Simulation summary

When CdK₂SiTe₄ (Fmm2, orthorhombic) is calculated with sX-LDA, the theoretical electronic band gap is 1.02 eV.
When AlNi₅As (P4/mmm, tetragonal) is calculated with PET-OMat-S (machine-learned potential), the bulk modulus is 172 GPa.
When HgS (F-43m) is measured, the volume is 25.05 Å³/atom (diffraction). We ran r²SCAN on wurtzite HgS (P63mc) and found that its mean atomic volume is 26.2 Å³ per atom.
When VLaSe₄ (I4₁/a, tetragonal) is calculated with r²SCAN, the mean atomic volume is 27.3 Å³ per atom.
When In₂CoSr₂O₆ (C2/m, monoclinic) is calculated with OFR2, the theoretical electronic band gap is 0.00 eV.
We ran HSE06 on Na4CdAs2 (R-3m) and found that its theoretical electronic band gap is 1.04 eV.
We ran HSE12s on ordered Cd₀.₅Hg₀.₅VO₃ (P1, triclinic) (P1 order with 100% unlike pairs) and found that its theoretical electronic band gap is 1.33 eV.
When In2SnGeGa2Se6 (Amm2) (+2.25% biaxial strain in the (001) plane, other dimensions held) is calculated with HSE12s, the density of states within about 0.4 eV of the Fermi energy is 0.340 states/eV per atom.
When Li3PdGa2Al3 (P-62m) is calculated with PET-MAD-S 1.6 (machine-learned potential), the formation energy per atom is -0.43 eV per atom.
When Mn3FePb2F12 (C2) is calculated with r²SCAN, the magnetic moment is 1.06 μ_B/atom.
We ran PET-MAD-S 1.6 (machine-learned potential) on rock salt cadmium telluride (Fm3̄m, cubic) (+0.75% biaxial strain in the (111) plane) and found that its energy relative to the unstrained structure is 0.886 meV/atom and its average in-plane stress (σxx + σyy)/2 (tensile > 0) is 0.660 GPa.
When YPt2B2C (I4/mmm) is calculated with r2SCAN+SOC, the formation energy per atom is -0.71 eV per atom.
We ran HSE06 on Bi₂VZr₃Sc₃ (P6̄2m, hexagonal) and found that its theoretical electronic band gap is 0.00 eV.
When TmInTe2 (R-3m) is calculated with HSE06, the density of states within about 0.2 eV of the Fermi energy is 1.028 states/eV per atom, the spin polarization ratio near the Fermi energy is -65.66 % and the largest atomic spin magnetic moment is 1.246 Bohr magnetons.
We ran r²SCAN on CrMg₃O₆ (R3, rhombohedral) and found that its θD from the mean sound velocity is 629.3 K.
When tetracobalt nitride (Pm3̄m, cubic) (at 12 GPa) is calculated with PBEsol+DMFT, the largest local d moment surviving at long times in the paramagnet is 1.661 Bohr magnetons and the maximum instantaneous local moment of a d shell is 1.887 Bohr magnetons.